DFT results

compound	symmetry	system	theory	remark	result	expt.
GeMg$_4$SSe$_4$	Cm	-	PBEsol	-	density 4.283 g/cm³; mean distance to the nearest neighbour 2.659 Å; lattice constant a 12.13 Å; lattice constant b 5.454 Å; lattice constant c 8.578 Å; β of the conventional cell 135.0 °	-
BaBiO$_6$Sb	P312	-	r²SCAN	-	density 6.250 g/cm³; mean distance to the nearest neighbour 2.095 Å; lattice constant a 5.469 Å; lattice constant c 5.786 Å; mean distance from the Sb site to its 6 nearest neighbours 2.002 Å	-
TaRhSn	F-43m	+4.5% biaxial strain in the (001) plane	r²SCAN	-	density 10.89 g/cm³; mean distance to the nearest neighbour 2.716 Å; shortest distance from Rh to its first shell of neighbours 2.716 Å; longest distance from Rh to its first shell of neighbours 2.716 Å; strain normal to the (001) plane -3.873 %	-
AlGaRu$_3$W	I4/mmm	-	PBEsol	-	density 11.78 g/cm³; mean distance to the nearest neighbour 2.599 Å; lattice constant a 4.244 Å; lattice constant c 18.28 Å; mean distance from Al to its 14 nearest neighbours 2.772 Å; mean distance from Ga to its 14 nearest neighbours 2.771 Å	-
AlP (aluminum monophosphide)	P4$_2$/mnm	-	HSE06	-	density 2.238 g/cm³; mean distance to the nearest neighbour 2.355 Å; lattice constant a 6.646 Å; lattice constant c 3.894 Å; mean distance from the P site to its 4 nearest neighbours 2.372 Å	AlP (cubic, F-43m): density = 2.4 g/cm³ (300 K)
C$_2$O$_4$RbS$_2$Sc	P$\bar{1}$	-	r²SCAN	-	density 2.562 g/cm³; mean distance to the nearest neighbour 1.618 Å; lattice constant a 5.014 Å; lattice constant b 5.423 Å; lattice constant c 7.858 Å; mean distance from O to its nearest neighbour 1.268 Å	-
AsS$_2$Sc	C2/c	-	r²SCAN	-	density 3.456 g/cm³; mean distance to the nearest neighbour 2.509 Å; lattice constant a 15.82 Å; lattice constant b 3.628 Å; lattice constant c 6.217 Å; β of the conventional cell 97.68 °	-
Sr3CaTa2O9	P-3m1	-	r²SCAN	-	density 6.379 g/cm³; mean distance to the nearest neighbour 2.145 Å; lattice constant a 5.792 Å; lattice constant c 7.247 Å; mean distance from Sr to its 12 nearest neighbours 2.919 Å	-
BrIS$_2$Y$_2$	Pmm2	-	r²SCAN+D3(BJ)	-	density 3.915 g/cm³; mean distance to the nearest neighbour 2.781 Å; lattice constant a 4.116 Å; lattice constant b 5.348 Å; lattice constant c 8.646 Å; mean distance from the Y site to its 6 nearest neighbours 2.790 Å	-
As$_3$Be$_4$Na	P4/mmm	-	r²SCAN	-	density 3.599 g/cm³; mean distance to the nearest neighbour 2.395 Å; lattice constant a 3.726 Å; lattice constant c 9.434 Å; mean distance from the Na site to its 20 nearest neighbours 3.557 Å	-
STeTi	P6$_3$mc	-	rVV10	-	density 4.779 g/cm³; mean distance to the nearest neighbour 2.560 Å; lattice constant a 3.622 Å; lattice constant c 12.70 Å; mean distance from the Ti site to its 6 nearest neighbours 2.628 Å	-
Al$_2$Ga$_3$P$_3$Se$_3$	Pm	-	HSE06	-	density 3.973 g/cm³; mean distance to the nearest neighbour 2.366 Å; lattice constant a 5.530 Å; lattice constant b 3.865 Å; lattice constant c 11.60 Å; β of the conventional cell 90.03 °	-
Fe$_2$InY$_3$	P4/mmm	-	PBEsol	-	density 6.479 g/cm³; mean distance to the nearest neighbour 2.963 Å; lattice constant a 3.406 Å; lattice constant c 10.90 Å; mean distance from the In site to its 14 nearest neighbours 3.382 Å	-
Y3Sc2GaN6	C2/m	-	HSE06	-	density 5.559 g/cm³; mean distance to the nearest neighbour 2.251 Å; lattice constant a 10.31 Å; lattice constant b 4.726 Å; lattice constant c 6.569 Å; β of the conventional cell 107.7 °	-
AuNb	Pmma	-	r²SCAN	-	density 13.90 g/cm³; mean distance to the nearest neighbour 2.858 Å; lattice constant a 4.692 Å; lattice constant b 2.858 Å; lattice constant c 5.163 Å; mean distance from the Au site to its 12 nearest neighbours 2.903 Å	-
AlGaInP$_3$	P6$_3$mc	-	r²SCAN	-	density 3.808 g/cm³; mean distance to the nearest neighbour 2.396 Å; lattice constant a 3.955 Å; lattice constant c 19.60 Å; mean distance from the P site to its 4 nearest neighbours 2.433 Å	-
WMoRhRu	Pmmm	-	r²SCAN	-	density 13.76 g/cm³; mean distance to the nearest neighbour 2.733 Å; lattice constant a 3.827 Å; lattice constant b 3.903 Å; lattice constant c 3.909 Å; mean distance from the Ru site to its 12 nearest neighbours 2.743 Å	-
NaCl-type zinc monoselenide	-	-	PBEsol	-	density 6.568 g/cm³; mean distance to the nearest neighbour 2.633 Å; lattice constant a 5.265 Å; shortest distance from Zn to another atom 2.633 Å	ZnSe (F-43m): density = 5.27 g/cm³ (300 K)
MnNbO$_6$V	P1	-	PBEsol	-	density 3.935 g/cm³; mean distance to the nearest neighbour 1.799 Å; lattice constant a 3.620 Å; lattice constant b 5.259 Å; lattice constant c 7.052 Å; mean distance from the Mn site to its 4 nearest neighbours 2.092 Å	-
C$_2$MoTa	P3m1	-	r²SCAN	-	density 9.945 g/cm³; mean distance to the nearest neighbour 2.071 Å; lattice constant a 3.595 Å; lattice constant c 8.978 Å; mean distance from the Ta site to its 4 nearest neighbours 2.092 Å	-
AsCZr$_2$	R3m	-	r²SCAN	-	density 6.770 g/cm³; mean distance to the nearest neighbour 2.459 Å; lattice constant a 3.478 Å; lattice constant c 18.93 Å; mean distance from the Zr site to its 3 nearest neighbours 2.373 Å	-
NiPd$_2$Pt$_3$Sb$_6$	R$\bar{3}$	-	r²SCAN	-	density 10.86 g/cm³; mean distance to the nearest neighbour 2.712 Å; lattice constant a 7.138 Å; lattice constant c 16.50 Å; mean distance from Ni to its 8 nearest neighbours 2.707 Å; mean distance from Pd to its 8 nearest neighbours 2.765 Å	-
CoMn$_8$	I4/mmm	-	PBEsol	not the ground state; doubtful	density 8.939 g/cm³; mean distance to the nearest neighbour 2.422 Å; lattice constant a 7.327 Å; lattice constant c 3.449 Å; mean distance from the Mn site to its 12 nearest neighbours 2.443 Å	-
L21 Co$_2$FeIn	-	-	r²SCAN	-	density 9.134 g/cm³; mean distance to the nearest neighbour 2.573 Å; lattice constant a 5.942 Å; mean distance from the In site to its 8 nearest neighbours 2.573 Å	a = 5.716 Å (diffraction)